{"formula": "hexagonal WSi2", "sg": "P6222", "case": "(0001) surface, 6.6 Å film", "xc": "GGA-PBEsol", "work function [eV]": 4.39, "experiment": "WSi2 (I4/mmm): work function 4.62 eV"}
{"formula": "rhombohedral Al₄CuRu", "sg": "R3̄m, rhombohedral", "case": "(112̄0)-oriented surface, 6.1 Å thick layer", "xc": "GGA-PBEsol", "work function [eV]": 4.41}
{"formula": "NiAgCu2", "sg": "I-4m2", "case": "(100) surface, 3.7 Å film", "xc": "GGA-PBEsol", "work function [eV]": 4.72}
{"formula": "monoclinic TiZrSi₄", "sg": "C2/m, monoclinic", "case": "(001)-oriented surface, 21.7 Å thick layer", "xc": "r²SCAN", "work function [eV]": 4.28}
{"formula": "monoclinic ReMoS₄", "sg": "Pm, monoclinic", "case": "free-standing 2D crystal, thickness of 2 layers", "xc": "r2SCAN+rVV10", "work function [eV]": 4.55}
{"formula": "CoNiGeSi", "sg": "Pmn21", "case": "(010) surface, 15.8 Å film", "xc": "GGA-PBEsol", "work function [eV]": 4.74}
{"formula": "In5GaSe6", "case": "neutral In vacancy (site 4 of 5) in a sheet, 36-atom cell", "xc": "GGA-PBEsol", "remark": "doubtful", "work function [eV]": 5.70}
{"formula": "GeBi2Te4", "case": "Br substituting for Te (next to 6 Bi) in a sheet, under +3% of biaxial strain in its plane, 25% Br", "xc": "WC", "remark": "doubtful", "work function [eV]": 4.06}
{"formula": "NaTl-type ZnLi", "sg": "Fd3̄m, cubic", "case": "(111)-oriented surface, 14.0 Å thick layer", "xc": "GGA-PBEsol", "work function [eV]": 2.95}
{"formula": "hexagonal IrCo₃", "sg": "P6₃/mmc, hexagonal", "case": "(0001)-oriented surface, 8.2 Å thick layer", "xc": "GGA-PBE", "work function [eV]": 5.08}
{"formula": "Sc2S2Se", "sg": "I-4m2", "case": "(100) surface, 9.4 Å film", "xc": "GGA-PBEsol", "work function [eV]": 5.35}
{"formula": "monoclinic Sn₂Ni₃Sb₂", "sg": "C2/m, monoclinic", "case": "(110)-oriented surface, 11.4 Å thick layer", "xc": "PW91", "work function [eV]": 4.33}
{"formula": "rock-salt ZrN", "sg": "Fm3̄m, cubic", "case": "(001)-oriented surface, 6.9 Å thick layer", "xc": "DFT-LDA", "work function [eV]": 2.70, "experiment": "ZrN (Fm-3m): work function 3.9 eV"}
{"formula": "monoclinic PtFeSi₂", "sg": "P2₁, monoclinic", "case": "(001)-oriented surface, 14.0 Å thick layer", "xc": "GGA-PBEsol", "remark": "doubtful", "work function [eV]": 4.96}
{"formula": "1T-TiTe₂", "case": "free-standing 2D crystal, thickness of 2 layers", "xc": "vdW-DF-C09", "work function [eV]": 4.96, "experiment": "TiTe2 (1T-CdI2 type, P-3m1): work function 5.5 eV ((001) face, very-low-energy electron diffraction)"}
{"formula": "Ni₂Al₃", "case": "(0001) slab, about 10 Å thick, with platinum in place of the outermost aluminum", "xc": "GGA-PBEsol", "work function [eV]": 4.61}